Calculated properties

Compound & Space group & System & Functional & Remark & Result & experiment \\
\hline
Ta$_{5}$Al$_{2}$C$_{3}$ & R$\bar{3}$m & on the lattice of Ta5Ga2C3 & DFT (r2SCAN) & - & density of states within about 0.2 eV of the Fermi level 0.200 states/eV per atom & - \\
Ga$_{2}$STe$_{2}$ & Imm2 & +1.5% biaxial strain in the (100) plane, other dimensions held & hybrid DFT (HSE06) & - & mean distance to the nearest neighbour 2.405 Å & - \\
Mo$_{3}$WSe$_{8}$ & Cm & - & r2SCAN+rVV10 & - & calculated band gap 1.07 eV & - \\
Cd$_{2}$Si$_{2}$PAs$_{3}$ & C2 & P1 order with 67% unlike pairs & PET-OMat-S (machine-learned potential) & - & energy relative to the C2 order -0.089 meV/atom & - \\
SrPb2Br6 & R-3m & - & rVV10 & - & calculated smallest direct gap 2.322 eV & - \\
Rb$_{2}$MnI$_{6}$ & Fm$\bar{3}$m & - & DFT (PBEsol) & without LO-TO splitting & highest zone-center phonon frequency 209 cm⁻¹ & - \\
ZrTi$_{2}$PdNi$_{3}$P$_{4}$ & Pm & -1.5% biaxial strain in the (001) plane & DFT (r2SCAN) & - & lattice constant a 6.089 Å; lattice constant b 3.586 Å; lattice constant c 7.013 Å; density 6.435 g/cm³; mean distance to the nearest neighbour 2.322 Å; shortest distance from Zr to its first shell of neighbours 2.574 Å & - \\
InBi & I4/m & - & PET-OMAD-S (machine-learned potential) & - & volume 29.3 Å³ per atom & InBi (P4/nmm): volume = 29.88 Å³/atom (diffraction) \\
Hf$_{3}$NbO$_{8}$ & Cmmm & +2% uniaxial strain along [001], other dimensions held & hybrid DFT (HSE06) & doubtful: a missing or small moment may come from starting with too little spin, or none & calculated band gap 0.00 eV & - \\
YAu$_{3}$O$_{6}$ & C2/m & - & DFT (PBEsol) & - & transverse speed of sound in a polycrystal 1.844 km/s; elastic Debye temperature 257.1 K & - \\
Zr$_{2}$Nb$_{2}$CN & P3m1 & - & hybrid DFT (HSE06) & doubtful: it includes the strain energy of another functional's geometry & formation energy -0.90 eV per atom & - \\
InBr & Cmcm & - & HSEsol & - & calculated band gap 0.97 eV & band gap = 2.13 eV (an indirect exciton gap, at 2 K, by wavelength-modulated absorption, on a single crystal) \\